First-principles data

Within PBEsol, Nb3TiO8 (space group Pmmm) is found to have a ΔHf of -2.8 eV per atom.
Within PBEsol+DMFT, SrFeAlSe4 (space group P4/nbm) (under an applied pressure of 3 GPa) is found to have a highest long-lived on-site d-electron moment in the paramagnetic (PM) phase of 3.177 μB and a max. d-shell μ_inst of 3.292 μB.
Within PBEsol, Ni3Sb4 (space group C2/m) (under an applied pressure of 7.5 GPa) is found to have a mean density of states in a window of roughly ±0.2 eV centred on EF of 0.461 states/eV per atom.
Hf2GeSiO8 (space group I-4) (+1% biaxial strain in the (001) plane) was studied in PBEsol (remark: doubtful), where its directionally averaged hole effective mass (harmonic mean) equals 1.460 m0.
Experimentally, unstrained HfSe3 (P21/m) has a band gap of 1.02 eV. hafnium triselenide (space group P2_1/m) (under uniaxial strain of +2% in the [100] direction, other dimensions fixed) was studied in HSE06+D3, where its calculated bandgap equals 1.1 eV.
Within PBEsol+DMFT, MgV2Se4 (space group C2/m) is found to have a highest long-lived on-site d-electron moment in the paramagnetic (PM) phase of 1.003 μB, a max. d-shell μ_inst of 2.061 μB and an effective mass enhancement of 2.223.
Within SCAN, WZnAl2 (space group I-4m2) (remark: doubtful: it includes the strain energy of another functional's geometry) is found to have a ΔHf of -0.1 eV per atom.
Within PBEsol, SnAu2SbBi2 (space group Cm) is found to have a ΔHf of -0.1 eV per atom.
CaYSe2 (space group R-3m) (biaxial ε∥ = +4.5%, (0001) plane) was studied in vdW-DF2, where its R at 589 nm equals 9.806 %, its refractive index at 589 nm equals 1.713, its Im(ñ) at 589 nm equals 0.487, its refractive index at 193 nm equals 1.700 and its Im(ñ) at 193 nm equals 2.113.
Within MACE-MPA-0 (machine-learned potential), CdHg4Se3Te2 (space group Cm) is found to have a V/N of 33 A^3/atom.
MnCu14Sn (space group P4/mmm) was studied in MACE-MPA-0 (machine-learned potential), where its V/N equals 13 A^3/atom.
Within mBJ, Pb2Zr3O8 (space group C2/m) is found to have a directionally averaged hole effective mass (harmonic mean) of 0.899 m0.
Within PET-OMat-S (machine-learned potential), Mo5Cr3 (space group P4/mmm) is found to have a K0 of 235 GPa.
Within rVV10, FeI3 (space group R-3) (remark: doubtful) is found to have a ΔHf of -0.5 eV per atom.
B4P3As (space group I-42m) (-2% uniaxial strain along [001]) was studied in PBEsol, where its strain energy equals 4.516 meV/atom and its longitudinal stress in uniaxial tension (+) or compression (−) equals -5.879 GPa.
alpha-cristobalite germanium dioxide (space group P4_12_12) (uniaxial strain ∥ [110]: -0.8%) was studied in PBEsol+D3(BJ), where its directionally averaged hole effective mass (harmonic mean) equals 2.437 m0, its strain energy equals 0.118 meV/atom and its longitudinal stress in uniaxial tension (+) or compression (−) equals -0.160 GPa.
C6H7NO3 (space group P21/m) was studied in r2SCAN+D3(BJ), where its CBM effective mass equals 2.78 m0.
HfGeSi2O8 (space group P3) (-1.6% biaxial strain in the (0001) plane) was studied in r2SCAN, where its V/N equals 18 A^3/atom.
Within HSEsol, a sheet of GaB3N2P2 (remark: doubtful) is found to have an electron affinity of 3.3 eV.
When Ti (P63/mmc) is measured, the volume is 17.66 Å³/atom (diffraction). α-titanium (space group P6_3/mmc) was studied in HSE06, where its V/N equals 17 A^3/atom.
Within PBEsol+D3(BJ), C6H2B2Cl2S4 (space group P-1) (remark: doubtful) is found to have a CBM effective mass of 2.94 m0.
Within DD-r2SCANH, KFeF6 (space group R-3) (remark: doubtful: the result may have an error that comes from the set-up or the analysis) is found to have a median photon energy of the optical transitions of 9.043 eV.
Re3Pt12Cu (space group P4/mmm) was studied in MS-PBEl, where its mean density of states in a window of roughly ±0.4 eV centred on EF equals 1.142 states/eV per atom.
Within PBEsol+SOC, VSb3S8 (space group R-3m) is found to have a magnetization M of 0.1 μ_B/atom.